Q: What does DFT (r2SCAN) give for Ni$_{4}$Sn$_{4}$Ti$_{3}$V (P$\bar{4}$3m, no. 215)?
A: The volume is 17.1 Å³ per atom.

Q: What does DFT (PBE) give for O$_{4}$SnW (P3$_{1}$21, no. 152)?
A: The volume is 22.9 Å³ per atom.
When O4SnW (Pnna) is measured, the volume is 13.65 Å³/atom (diffraction).

Q: What does DFT (r2SCAN) give for CoFeLu (P4$_{1}$22, no. 91)?
A: The volume is 15.2 Å³ per atom.

Q: What does DFT (PBE) give for CaNi2Si (Pmmn)?
A: The volume is 17.2 Å³ per atom.
Measurements on CaNi2Si (P63/mmc) find a volume of 17.16 Å³/atom (diffraction).

Q: What does r2SCAN+rVV10 give for F$_{2}$O$_{4}$Pb$_{2}$S (C2/c, no. 15)?
A: The volume is 14.2 Å³ per atom.
In experiments on it, the volume is 14.53 Å³/atom (diffraction).

Task: estimate the r2SCAN+rVV10 result for Br$_{6}$PbSe (R$\bar{3}$, no. 148).
Answer: volume 31.1 Å³ per atom

Task: estimate the DFT (r2SCAN) result for Br$_{6}$Cs$_{2}$RbSc (Fm$\bar{3}$m, no. 225).
Answer: volume 40.3 Å³ per atom

Task: estimate the r2SCAN+U result for LiMoO2 (Fd-3m).
Answer: volume 10.2 Å³ per atom

Task: estimate the DFT (PBE) result for Ta5W3PdS (P4/nmm).
Answer: volume 17.0 Å³ per atom

Q: What does DFT (r2SCAN) give for trigonal LiTlPdF6 (lithium thallium palladium fluoride) (P312)?
A: The volume is 12.9 Å³ per atom.

Task: estimate the DFT (r2SCAN) result for Li3Fe5S8 (P1).
Answer: volume 19.6 Å³ per atom

Task: estimate the r2SCAN+U+rVV10 result for Cl$_{2}$Fe (P4$_{2}$/nmc, no. 137).
Answer: volume 24.4 Å³ per atom
As measured, Cl2Fe (R-3m) has a volume of 21.91 Å³/atom (diffraction).

Task: estimate the DFT (r2SCAN) result for β-Ca$_{3}$N$_{2}$.
Answer: volume 18.1 Å³ per atom

Q: What does DFT (r2SCAN) give for Ag$_{3}$RbS$_{2}$ (P$\bar{3}$m1, no. 164)?
A: The volume is 29.0 Å³ per atom.
Experimentally, Ag3RbS2 (C2/m) has a volume of 23.08 Å³/atom (diffraction).

Q: What does DFT (r2SCAN) give for BaMn$_{2}$O$_{6}$Th (P4/mmm, no. 123)?
A: The volume is 12.1 Å³ per atom.

Q: What does DFT (r2SCAN) give for LiPaF6 (Fm-3m)?
A: The volume is 17.4 Å³ per atom.

Task: estimate the DFT (r2SCAN) result for F$_{7}$LaSn (Pmmn, no. 59).
Answer: volume 14.4 Å³ per atom

Q: What does DFT (r2SCAN) give for CoFO$_{3}$Sr$_{2}$ (P$\bar{1}$, no. 2)?
A: The volume is 13.7 Å³ per atom.

Q: What does DFT (r2SCAN) give for AcO$_{6}$SbSi (P312, no. 149)?
A: The volume is 13.2 Å³ per atom.

Q: What does r2SCAN+rVV10 give for Au$_{2}$HgSiTe$_{4}$ (I$\bar{4}$, no. 82)?
A: The volume is 31.4 Å³ per atom.

Q: What does DFT (r2SCAN) give for As$_{2}$FeK (Cm, no. 8)?
A: The volume is 24.3 Å³ per atom.

Task: estimate the r2SCAN+U result for Ni3Fe3O8 (R-3m).
Answer: volume 10.2 Å³ per atom

Task: estimate the optB86b-vdW result for N$_{2}$TeTh$_{2}$ (I4/mmm, no. 139).
Answer: volume 21.8 Å³ per atom
Experimentally, N2TeTh2 (I4/mmm) has a volume of 21.81 Å³/atom (diffraction).

Q: What does DFT (PBE) give for MgClF (Pnma)?
A: The volume is 18.7 Å³ per atom.

Q: What does DFT (PBEsol) give for TlNO2 (P3121)?
A: The volume is 16.0 Å³ per atom.

Task: estimate the DFT (PBE) result for NiOsTa$_{2}$ (P4/nmm, no. 129).
Answer: volume 15.3 Å³ per atom

Q: What does DFT (r2SCAN) give for BeLi$_{4}$O$_{4}$Zn (C2, no. 5)?
A: The volume is 9.1 Å³ per atom.

Task: estimate the HSE06+D3 result for Cr2CCl2 (P-3m1).
Answer: volume 14.4 Å³ per atom

Q: What does optB86b-vdW give for CuPa$_{2}$ (R$\bar{3}$m, no. 166)?
A: The volume is 21.4 Å³ per atom.

Q: What does r2SCAN+U give for Hf$_{2}$NiO$_{6}$Sr (C2/m, no. 12)?
A: The volume is 15.2 Å³ per atom.

Task: estimate the r2SCAN+rVV10 result for BiNaSr (Pnma, no. 62).
Answer: volume 33.1 Å³ per atom

Task: estimate the r2SCAN+U result for Cr$_{2}$F$_{6}$Li (P4$_{2}$/mmc, no. 131).
Answer: volume 13.2 Å³ per atom